r2SCAN predicts that RhGe (space group #62) has a formation energy of -0.6 eV per atom. In the lab, it shows a formation enthalpy of -113.8 kJ/mol (direct synthesis calorimetry).

r²SCAN, with independent particles gives In3S4 (space group Fd-3m) a film's extinction coefficient k at 365 nm of 0.67 and a film's refractive index n at 365 nm of 2.97.

r²SCAN+U gives Gd2MoO6 (space group #15) (remark: without scattering by spins) a lattice thermal conductivity along a at 300 K by the Boltzmann equation in r2SCAN+U of 2.49 W/(m K), a lattice thermal conductivity along b at 300 K by the Boltzmann equation in r2SCAN+U of 2.33 W/(m K), a lattice thermal conductivity along c at 300 K by the Boltzmann equation in r2SCAN+U of 3.23 W/(m K), a lattice thermal conductivity in its best direction at 300 K by the Boltzmann equation in r2SCAN+U of 3.29 W/(m K) and a mean lattice thermal conductivity with one isotope of each element at 300 K by the Boltzmann equation in r2SCAN+U of 2.71 W/(m K).

r2SCAN gives Li2SrSiTe4 (space group #121) a net magnetic moment of 0.0 μB per atom.

r2SCAN predicts that ScO (space group Pmmn) has a phonon-limited resistivity at 300 K along the best direction in r2SCAN, with any correction for spin-orbit coupling of 24.88 μΩ cm.

r2SCAN gives the (001) surface of DyZrSn (space group P4/nmm) a surface energy of 0.7 J/m².

r2SCAN predicts that brezinaite (Cr3S4) (space group #12) has a density of 4.03 g/cm³, an energy above competing phases of -11 meV/atom, a cohesive energy of 4.20 eV/atom and a states at Fermi level of 0.19 per eV per atom. Experiment gives Cr3S4 (C2/m) a density of 4.12 g/cm³ (brezinaite, calculated from X-ray cell).

r²SCAN+rVV10 predicts that the (132) facet of Zn2BeO3 (space group #44) has a surface energy of 1.4 J/m².

HSE06 gives Mg3MoO6 (space group #148) a theoretical least direct gap of 3.96 eV.

r2SCAN gives the (210) facet of Nb11W5 (space group #221) a surface energy of 2.8 J/m².

r2SCAN predicts that Y3BiSe2 (space group P-3m1) has a density of 6.67 g/cm³, an energy above competing phases of 23 meV/atom, a cohesive energy of 4.98 eV/atom and a states at Fermi level of 0.39 per eV per atom.

r2SCAN predicts that Hf3NbC2N2 (space group #166) has a density of 12.03 g/cm³, an energy above competing phases of 13 meV/atom, a cohesive energy of 7.74 eV/atom and a states at Fermi level of 0.27 per eV per atom.

r2SCAN gives Rb2HfO3 (space group #62) a net magnetic moment of 0.0 μB per atom.

r²SCAN+rVV10 predicts that Ta3W2Mo4 (space group #139) has a theoretical band gap of 0.0 eV.

Boltzmann equation in r²SCAN, with Ag's mass set to 63.5 predicts that chalcopyrite AgAlTe2 (temperature: 300, grain: 20, mass of: Ag, mass: 63.5) has a mean lattice thermal conductivity at 300 K by the Boltzmann equation in r2SCAN, with one element's mass changed of 2.36 W/(m K), a lattice thermal conductivity in its best direction at 300 K by the Boltzmann equation in r2SCAN, with one element's mass changed of 2.46 W/(m K), a lattice thermal conductivity in its worst direction at 300 K by the Boltzmann equation in r2SCAN, with one element's mass changed of 2.18 W/(m K), a ratio of the best direction's lattice thermal conductivity to the worst's at 300 K by the Boltzmann equation in r2SCAN, with one element's mass changed of 1.13, a mean lattice thermal conductivity with one isotope of each element at 300 K by the Boltzmann equation in r2SCAN, with one element's mass changed of 2.38 W/(m K) and a mean width of the phonons, as a share of their frequency, at 300 K by the Boltzmann equation in r2SCAN, with one element's mass changed of 2.10 %.

anisotropic Eliashberg theory in r²SCAN gives Cu2Al (space group Cmcm) a superconducting temperature by anisotropic Eliashberg theory in r2SCAN of 0.0 K.

r2SCAN predicts that Cu3Ta2O8 (space group P-1) has a theoretical band gap of 1.1 eV.

r2SCAN gives V6Mo5Fe (space group Immm) a width of the hyperbolic range of photon energy of 0.00 eV, a chroma C* of 4, a lightness L* of 82, a redness a* of -1, a yellowness b* of 3 and a least plasma energy over polarisations of 5.58 eV.

r²SCAN+rVV10 gives the (01-12) facet of Y8CN3 (space group #166) a surface energy of 1.2 J/m².

r²SCANh predicts that SrIn2S4 (space group #70) has a theoretical band gap of 3.3 eV.

r2SCAN predicts that SrPbGeO5 (space group #15) has a net magnetic moment of 0.0 μB per atom.

r²SCAN's bands fitted to HSE06's (with spin-orbit coupling) predicts that KLiTe (space group P4/nmm) has a band gap of the bands used, in HSE06 with spin-orbit coupling of 3.40 eV.

r²SCAN+U gives FeIrO4 (space group #65) a density of 8.14 g/cm³, an energy above competing phases of -7 meV/atom and a states at Fermi level of 0.10 per eV per atom.

r2SCAN gives CoNi6Al (space group Fm-3m) a net magnetic moment of 0.7 μB per atom.

r2SCAN gives LaCo5Ge3 (space group Cmcm) a density of 7.95 g/cm³, an energy above competing phases of 46 meV/atom, a cohesive energy of 4.63 eV/atom and a states at Fermi level of 0.37 per eV per atom.

r²SCAN+U predicts that WMo2O6 (space group P42/mnm) has a shear modulus of 79 GPa and a Young's modulus of 210 GPa.

r2SCAN gives La4IrO7 (space group #12) a volume of 16 Å³ per atom.

r2SCAN gives Ho2CoC (space group #71) (remark: 4f moments left out) a net magnetic moment of 0.0 μB per atom.

an optimally tuned hybrid with spin-orbit coupling gives LaOS (space group Cmce) a theoretical band gap of 3.1 eV. Experimentally, it has a band gap of 2.56 eV (powder, diffuse reflectance).

B3LYP gives ordered Mg0.5Zn0.5O (space group #156) a volume of 12 Å³ per atom.

AMSET without the carriers' screening of phonons (r²SCAN's bands fitted to HSE06's, with spin-orbit coupling) predicts that AlSiS (space group #166) (temperature: 900, bands: hse06, carriers: electrons, doping: 19) has a mobility of electrons at 900 K by AMSET of 19 cm²/(V s), a mobility of electrons at 900 K by AMSET along the second-best axis of 21 cm²/(V s), a share of polar phonons in the pure crystal's scattering of electrons at 900 K of 80 %, a rate at which polar phonons scatter electrons in the pure crystal at 900 K of 117.8 per ps, a mobility with 10¹⁹ electrons per cm³ at 900 K by AMSET of 16 cm²/(V s) and a conductivity with 10¹⁹ electrons per cm³ at 900 K by AMSET of 26 S/cm.

r2SCAN gives Sc6Bi5Te (space group P-62m) a shear modulus of 39 GPa and a Young's modulus of 97 GPa.